DFT results

In the lab, PbCl2 (Pnma) shows a band gap of 4.86 eV (probably a direct gap, at an unstated temperature, from optical spectra, on microcrystals embedded in NaCl). Within GGA-PBEsol, cotunnite (lead chloride) (+1.5% isotropic strain within the (001) plane) is found to have a theoretical minimum direct band gap of 3.851 eV.